Simulation summary

At the LAK level, ErPO4 (I41/amd) shows a formation energy of -3.32 eV/atom. In experiments on ErPO4 (I41/amd), the formation enthalpy is -1985 kJ/mol, or -3.429 eV/atom (powder, 298 K, oxide-melt drop solution calorimetry).
At the OFR2 level, cubic CoSe₂ (No. 205) shows a formation energy of -0.37 eV/atom. Measurements on it find a formation enthalpy of -105.5 kJ/mol (298.15 K, selected mean of calorimetric and electrochemical cell values).
According to GGA-PBEsol, perovskite BaZrS₃ has a formation energy of -1.90 eV/atom.
According to MS2, zinc-blende BeSe (F-43m) has a formation energy of -0.93 eV/atom.
At the PBE0 level, the lithium zinc phosphide LiZnP (No. 216) shows a formation energy of -0.66 eV/atom.
At the HSE06+D3 level, the titanium bromide TiBr₂ (No. 164) shows a formation energy of -1.42 eV/atom. Experimentally, TiBr2 (P-3m1) has a formation enthalpy of -398 kJ/mol, or -1.37 eV/atom (CdI2 type).
According to BLYP, dolerophanite (Cu₂O(SO₄)) has a formation energy of -0.90 eV/atom. When it is measured, the formation enthalpy is -917 kJ/mol (powder, 298.15 K, HCl solution calorimetry).
At the r²SCAN level, Cu2NiSn (Fm-3m) shows a formation energy of 0.07 eV/atom. As measured, Cu2NiSn (alloy, Fm-3m) has a formation enthalpy of -56.39 kJ/mol, or -0.1461 eV/atom (298 K, tin solution drop calorimetry).